1. AgInTe2 (P-4m2): r²SCAN+rVV10 rate of change of the band gap with pressure 50.8 meV/GPa, theoretical band-gap deformation potential dE_g/d ln V -2.29 eV, theoretical dE_g^dir/d ln V -2.29 eV, bulk modulus of elasticity 45.1 GPa [experiment: AgInTe2 (chalcopyrite, I-42d): bulk modulus 29.6 GPa]
2. BaP2O6 (P21/c): r2SCAN rate of change of the band gap with pressure 68.1 meV/GPa, theoretical band-gap deformation potential dE_g/d ln V -3.90 eV, theoretical dE_g^dir/d ln V -3.90 eV, bulk modulus of elasticity 57.3 GPa
3. FIRa (P4/nmm): r²SCAN+rVV10 rate of change of the band gap with pressure -79.2 meV/GPa, theoretical band-gap deformation potential dE_g/d ln V 2.72 eV, theoretical dE_g^dir/d ln V 2.72 eV, bulk modulus of elasticity 34.4 GPa
4. As6O11Sr2 (P1): r2SCAN rate of change of the band gap with pressure -90.9 meV/GPa, theoretical band-gap deformation potential dE_g/d ln V 2.74 eV, theoretical dE_g^dir/d ln V 1.83 eV, bulk modulus of elasticity 30.2 GPa
5. B2BaH14N2 (Pnc2): r²SCAN+rVV10 rate of change of the band gap with pressure -30.7 meV/GPa, theoretical band-gap deformation potential dE_g/d ln V 0.51 eV, theoretical dE_g^dir/d ln V 0.51 eV, bulk modulus of elasticity 16.4 GPa
6. BiO4V (Cmcm): r2SCAN rate of change of the band gap with pressure -39.4 meV/GPa, theoretical band-gap deformation potential dE_g/d ln V 1.98 eV, theoretical dE_g^dir/d ln V 3.26 eV, bulk modulus of elasticity 50.2 GPa [experiment: BiO4V (C2/c): bulk modulus 150 GPa]
7. BaNbO6Sb (P-31c): r2SCAN rate of change of the band gap with pressure 10.7 meV/GPa, theoretical band-gap deformation potential dE_g/d ln V -0.87 eV, theoretical dE_g^dir/d ln V -0.87 eV, bulk modulus of elasticity 81.8 GPa
8. BaAu(SeO3)2 (C2/c): r2SCAN rate of change of the band gap with pressure -18.3 meV/GPa, theoretical band-gap deformation potential dE_g/d ln V 0.48 eV, theoretical dE_g^dir/d ln V 0.23 eV, fractional change in magnetic moment per fractional change in volume 0.32, bulk modulus of elasticity 26.0 GPa
9. tremolite (Ca2H2Mg5O24Si8): r2SCAN rate of change of the band gap with pressure 49.2 meV/GPa, theoretical band-gap deformation potential dE_g/d ln V -3.96 eV, theoretical dE_g^dir/d ln V -4.24 eV, bulk modulus of elasticity 80.6 GPa [experiment: bulk modulus 85 GPa (tremolite, single crystal, static compression XRD)]
10. rock salt HRb (Fm-3m): r²SCAN+rVV10 rate of change of the band gap with pressure -45.0 meV/GPa, theoretical band-gap deformation potential dE_g/d ln V 0.58 eV, theoretical dE_g^dir/d ln V 0.58 eV, bulk modulus of elasticity 12.8 GPa [experiment: bulk modulus 10 GPa (powder, high-pressure X-ray diffraction)]
11. Ni4O5Zn (C2/m): r²SCAN+U rate of change of the band gap with pressure 26.6 meV/GPa, theoretical band-gap deformation potential dE_g/d ln V -5.54 eV, theoretical dE_g^dir/d ln V -5.69 eV, fractional change in magnetic moment per fractional change in volume 0.10, bulk modulus of elasticity 209 GPa
12. BaMnCr2O8 (P-3m1): r²SCAN+U rate of change of the band gap with pressure -65.8 meV/GPa, theoretical band-gap deformation potential dE_g/d ln V 4.01 eV, theoretical dE_g^dir/d ln V 4.05 eV, fractional change in magnetic moment per fractional change in volume -0.10, bulk modulus of elasticity 60.9 GPa